Calculated properties

HSE06+D3(BJ)-ATM gives trigonal scandium gallium aluminum nitride (ScGa3Al2N6) (No. 156) a theoretical lowest direct band-gap energy E_dir of 3.867 eV.
HSE06@PBE predicts that rhombohedral Pb2SSe (No. 166) has a theoretical lowest direct band-gap energy E_dir of 0.590 eV. Experiment gives PbS0.5Se0.5 (alloy, Fm-3m) a band gap of 0.33 eV (300 K).
GW (G₀W₀@PBEsol) gives ferroelectric LiNbO3 (R3c) a theoretical lowest direct band-gap energy E_dir of 5.255 eV. As measured, it has a smallest direct gap of 3.8 eV (single crystal, optical absorption).
HSE06@PBE gives Ag5PS4I2 (Amm2) (+1% biaxial strain in the (001) plane) a theoretical lowest direct band-gap energy E_dir of 2.405 eV.